[r2SCAN] AlTiZrHfN (Pmma), 2 + 2 superlattice: electronic DOS in a window of about ±0.4 eV centered on the Fermi energy = 0.514 states/eV per atom
[PBEsol] Ru2SiGe (R-3m), 2 + 2 superlattice: volume per atom = 13 Å³ per atom
[DD-r²SCANH] SrBaAt4 (P-3m1), 2 + 2 superlattice: computed bandgap energy = 4.8 eV
[PBEsol] W4RuRhAg2 (P4/mmm), 1 + 1 superlattice: computed bandgap energy = 0.0 eV
[HSE06] CdMgGe2P4 (R3m), 2 + 2 superlattice: computed bandgap energy = 0.0 eV
[HSE06] CdSn2GeSeSTe2 (Pm), 1 + 1 superlattice: computed bandgap energy = 0.0 eV
[PBEsol] Heusler NbCo2Al (Fm-3m): formation enthalpy = -0.4 eV atom⁻¹
[PBEsol] Al2SbAs (Cmmm), 1 + 1 superlattice: formation enthalpy = -0.2 eV atom⁻¹
[LDA] Nb2Hf2C2SeS (P-6m2), 1 + 1 superlattice: electronic DOS in a window of about ±0.4 eV centered on the Fermi energy = 0.377 states/eV per atom
[LDA] ZnPdO2 (R-3m) (remark: doubtful: it includes the strain energy of another functional's geometry): formation enthalpy = -1.1 eV atom⁻¹
[LDA] Co2RhIrMo4 (P4/mmm), 1 + 1 superlattice (remark: doubtful: it includes the strain energy of another functional's geometry): formation enthalpy = -0.1 eV atom⁻¹
[PET-OMat-S (machine-learned potential)] Ir2NbTiSiGe (P3m1), 1 + 1 superlattice (remark: doubtful: the cells may differ in a second way, such as a distortion that only some of them made, so their differences needn't come from the stated change): formation enthalpy = -0.7 eV atom⁻¹
[LDA (VWN)] Ta3Nb3GaPt (R3), 1 + 1 superlattice: electronic DOS in a window of about ±0.4 eV centered on the Fermi energy = 1.148 states/eV per atom
[MS2] Pd6NbTa (Pmm2), 1 + 1 superlattice (remark: doubtful: it includes the strain energy of another functional's geometry): formation enthalpy = -0.5 eV atom⁻¹
[TASK] GaAlZn2Y (Pma2), 2 + 2 superlattice: electronic DOS in a window of about ±0.4 eV centered on the Fermi energy = 0.210 states/eV per atom
[HSE06] In3Al3Os2Hf4 (P-3m1), 2 + 2 superlattice: formation enthalpy = -0.3 eV atom⁻¹
[RPA@r²SCAN] NiAs-type titanium(II) sulfide: formation enthalpy = -1.6 eV atom⁻¹; vs experiment: formation enthalpy -65 kcal/mol (298 K)
[PBEsol] LaPrS2Cl2 (P4mm), 1 + 1 superlattice: calculated density = 5.165 g/cm3, mean NN distance = 2.838 Å, a = 4.213 Å, lattice parameter c = 7.513 Å, mean separation ⟨d⟩ between praseodymium and its 9 closest neighbors = 2.956 Å, mean separation ⟨d⟩ between lanthanum and its 9 closest neighbors = 2.976 Å
[LAK] Ti2CO (P4/mmm): electronic DOS in a window of about ±0.4 eV centered on the Fermi energy = 0.449 states/eV per atom
[r2SCAN] FeCu3Se2S2 (Cmm2), 1 + 1 superlattice: orbital part of the moment on the most strongly magnetic element = 0.051 μ_B, Poisson's ratio (Hill) = 0.277, aggregate compressional wave velocity VP = 3.703 km s⁻¹, polycrystalline transverse sound velocity = 2.058 km s⁻¹, ΘD (elastic) = 251.5 K
[PET-OMAD-S (machine-learned potential)] Al3Cu2Sc (P6/mmm): volume per atom = 15 Å³ per atom
[MACE-MPA-0 (machine-learned potential)] RhBiS (P213): formation enthalpy = -0.4 eV atom⁻¹
[r²SCAN+D3(BJ)-ATM] ScAlTe2 (P-6m2), 2 + 2 superlattice: formation enthalpy = -0.8 eV atom⁻¹
[r2SCAN] D022 TaAl3 (I4/mmm): volume per atom = 16 Å³ per atom; vs experiment: volume 15.75 Å³/atom (293 K, diffraction)